Simulation summary

PdNi3Au3In5 (P3m1) by PET-OMat-S (machine-learned potential) -> ΔHf -0.11 eV per atom
VTiNbS6 (Cm) by r²SCAN+D3(BJ) -> density of states N(E) averaged over approximately EF ± 0.2 eV 0.192 states/eV per atom, spin polarisation near the Fermi level 59.86 %, largest single-site spin moment (m_max) 1.242 μB
CdNi2Br6 (P-31m) by DFT (LDA) -> magnetization M 0.44 μ_B/atom
TiTaSe4 (C2/m) by vdW-DF-C09 -> density of states N(E) averaged over approximately EF ± 0.2 eV 0.473 states/eV per atom
chalcopyrite ZnSiP2, -0.8% isotropic strain within the (001) plane by mBJ -> hole effective mass (harmonic mean over directions) 0.484 m_0 [expt.: unstrained ZnSiP2 (I-42d): hole mass 0.4 m_e (300 K, Hall effect)]
Ti2Mo5Co (Pmmm) by HSEsol -> magnetization M 0.15 μ_B/atom
AgHF2 (P63/mmc) by WC -> calculated Eg 1.61 eV
RbRuF6 (R-3m) by hybrid DFT (HSE06) -> calculated Eg 3.71 eV
NaBiW2Se8 (C2/m) by mTASK -> calculated Eg 0.32 eV
Li2CdSiTe4 (P1) by DFT (r2SCAN) -> calculated minimum direct band gap 1.440 eV
W6Cu7 (R-3m) by DFT-PBEsol -> C33 464.8 GPa, C44 97.37 GPa, Poisson's ratio (Hill) 0.351, aggregate compressional wave velocity VP 4.996 km/s, transverse wave speed cT in a polycrystalline solid 2.391 km/s, Debye temperature ΘD from the average sound velocity 339.8 K
Cu2SnTe3 (Cm), Cm ordered phase by PET-OMat-S (machine-learned potential) -> transverse wave speed cT in a polycrystalline solid 1.454 km/s, Debye temperature ΘD from the average sound velocity 158.0 K
M-type LuTaO4 (C2/c), +1% biaxial strain in the (001) plane by hybrid DFT (HSE06) -> volume 12.1 Å^3/atom [expt.: unstrained LuTaO4 (P2/c): volume 11.92 Å³/atom (diffraction)]
NiFe3O6 (Cmmm) by CHGNet 0.3.0 (machine-learned potential) (remark: not the ground state) -> volume 10.9 Å^3/atom
InGa5Te3Se3 (Cm), under 1.5 GPa by r²SCAN+D3(BJ) -> longest Te–neighbour distance in the first coordination sphere 2.801 angstrom, volumetric strain -6.109 %
GeCrF6 (R-3m), on the lattice of GeWF6 by PBEsol+DMFT -> maximum dynamically screened moment of a d shell in the paramagnetic state 3.918 μB, maximum equal-time d-shell moment 3.941 μB
Hg2Cd3S4Se (I-4m2) by MACE-MPA-0 (machine-learned potential) (remark: without LO-TO splitting) -> ω_max(Γ) 252 cm-1
GaPbBi2 (Fm-3m) by LAK -> ΔHf 0.28 eV per atom
Cu6Hf2TaAs6 (P-31m), -1.5% isotropic strain within the (11-20) plane by DFT (r2SCAN) -> lattice constant a 6.678 angstrom, lattice parameter c 6.283 angstrom, density 9.227 g/cm3, average nearest-neighbor distance 2.441 angstrom, minimum first-shell distance around As 2.374 angstrom, longest As–neighbour distance in the first coordination sphere 2.734 angstrom
TaWSi2C4 (P3m1) by DFT (r2SCAN) -> density 8.198 g/cm3, average nearest-neighbor distance 1.944 angstrom, lattice constant a 3.152 angstrom, lattice parameter c 11.04 angstrom, average of the 4 shortest interatomic distances from the Ta site 2.058 angstrom
AuCu3Sn4 (C2/m) by DFT (r2SCAN) -> density of states N(E) averaged over approximately EF ± 0.2 eV 0.305 states/eV per atom
RbIn2TiCl6 (R3), +1.5% isotropic strain within the (0001) plane by WC -> magnetization M 0.10 μ_B/atom
Ni2CuSn (Ama2), under 4 GPa by DFT-PBEsol -> density of states N(E) averaged over approximately EF ± 0.2 eV 0.569 states/eV per atom
Zr2Zn3Al3 (Pmmm), -0.75% isotropic strain within the (100) plane by DFT (r2SCAN) -> density of states N(E) averaged over approximately EF ± 0.2 eV 0.280 states/eV per atom, strain energy 1.497 meV/atom, avg. in-plane stress (+ = tension) -1.829 GPa
Ag2Al3 (P-3m1) by DFT-PBEsol -> volume 17.5 Å^3/atom
AlMo3 (Immm) by MACE-MPA-0 (machine-learned potential) -> Voigt–Reuss–Hill shear modulus 84.83 GPa, E_VRH 227.7 GPa, Poisson's ratio (Hill) 0.342, aggregate compressional wave velocity VP 6.461 km/s, transverse wave speed cT in a polycrystalline solid 3.167 km/s, Debye temperature ΘD from the average sound velocity 425.1 K
Ge2H6O2Se (Cmcm), cell parameters taken from Ge2H6O2S by HSE03 (remark: doubtful) -> conduction-band effective mass 0.83 m_0
pyrochlore Lu2V2O7 (Fd-3m), at 4 GPa by DFT (r2SCAN) -> lattice constant a 9.860 angstrom, density 7.813 g/cm3, average nearest-neighbor distance 1.980 angstrom, minimum first-shell distance around O 1.923 angstrom, longest O–neighbour distance in the first coordination sphere 2.135 angstrom, volumetric strain -1.770 % [expt.: Lu2V2O7 (Fd-3m) at ambient pressure: a = 9.94 Å (powder XRD)]
pyrite-type SiN2, +2.4% isotropic strain within the (001) plane by hybrid DFT (HSE06) -> calculated Eg 6.54 eV
MoCo2Ni (I4/mmm) by MACE-MPA-0 (machine-learned potential) -> ΔHf -0.02 eV per atom
Ag3AsO4 (P-43n), under 6 GPa by DFT-PBEsol -> volume 13.4 Å^3/atom [expt.: Ag3AsO4 (P-43n) at ambient pressure: volume 14.31 Å³/atom (diffraction)]
Co2NiPd (P21/m) by DFT-PBEsol -> density 10.12 g/cm3, average nearest-neighbor distance 2.465 angstrom, lattice constant a 4.416 angstrom, cell length b 2.561 angstrom, lattice parameter c 8.355 angstrom, lattice angle β of the conventional cell 100.7 degrees